DFT results

1. GeSb₄Se₇ (P3̄m1), [11̄00]–[0001] shear strain: +3%: HISS calculated minimum direct energy gap 0.484 eV
2. Sn₃Pb₅O₁₂ (P1): HSE06 calculated minimum direct energy gap 1.824 eV
3. rock-salt CdSe, biaxial ε∥ = -2%, (001) plane: MN15-L calculated minimum direct energy gap 2.097 eV [experimental value: unstrained CdSe (hexagonal, P63mc): band gap = 1.74 eV]
4. CdSO₄ (Cmcm): DSH calculated minimum direct energy gap 7.582 eV
5. M-YTaO4 (C2/c), at 4.5 GPa: HSE06 calculated minimum direct energy gap 5.898 eV [experimental value: YTaO4 (C2/c) at ambient pressure: optical gap = 5.0 eV (single crystal, absorption edge from Tauc plots of polarized transmittance)]
6. beta-cristobalite AlPO₄ (F4̄3m): HSE06 calculated minimum direct energy gap 7.136 eV
7. K₄GaBr₅ (I4), biaxial ε∥ = +1%, (001) plane: HSE06 calculated minimum direct energy gap 4.386 eV
8. Na₂PdF₆ (P3̄m1), at p = 5 GPa: LDA calculated minimum direct energy gap 1.703 eV
9. InAl3BN5 (R3m): HSE12 calculated minimum direct energy gap 2.812 eV
10. LuCuO₂ (P6₃/mmc), constrained to the YCuO₂ lattice: LDA calculated minimum direct energy gap 2.473 eV
11. Ag₂NaInI₄ (P2/m), constrained to the K₂NaInI₄ lattice: HSE06 calculated minimum direct energy gap 3.090 eV
12. ordered CsAu₃Se₁.₅S₀.₅ (Cm): r2SCAN calculated minimum direct energy gap 2.272 eV